## orthorhombic TaV3O8 [#38], +0.5% uniaxial strain along [010]
MACE-MPA-0 (machine-learned potential) results
volume: 13 Å³ per atom

## cubic K2PtI6
AM05 results
volume: 40 Å³ per atom
observed: K2PtI6 (P4/mnc): volume = 37.90 Å³/atom (diffraction)

## orthorhombic ordered Zr0.5Ti1.5VN3 [#25], -0.8% biaxial strain in the (001) plane
GFN1-xTB (tight binding) results
volume: 9 Å³ per atom

## NiSe [Fm-3m], +1% biaxial strain in the (001) plane
PET-OMAD-S (machine-learned potential) results
volume: 15 Å³ per atom
observed: unstrained NiSe (P63/mmc): volume = 15.55 Å³/atom (diffraction)

## tetragonal ordered Ba0.5Sr0.5TiO3 [#123], P4/mmm order with 67% unlike pairs
DFT-PBEsol results
volume: 12 Å³ per atom

## hexagonal ordered In0.5Al0.5N [#187]
PET-OMat-S (machine-learned potential) results
volume: 13 Å³ per atom

## monoclinic ordered W0.5Mo0.5Se0.75Te1.25 [#6], +1% uniaxial strain along [010]
PBE+D3(BJ) results
volume: 23 Å³ per atom

## InGaZnO4 [R3m]
PET-OMat-S+D3(BJ) (machine-learned potential) results
volume: 12 Å³ per atom

## tetragonal Pb3ZrTi2O9 [#99]
DFT-PBE results
volume: 14 Å³ per atom

## tetragonal CaTl2Si2 [#99], -1% biaxial strain in the (110) plane
revPBE+D3(BJ) results
volume: 28 Å³ per atom

## orthorhombic Ag3As [#25]
optB86b-vdW results
volume: 18 Å³ per atom

## TiWVC2 [R3m], +2.4% biaxial strain in the (0001) plane
DFT-r2SCAN results
volume: 11 Å³ per atom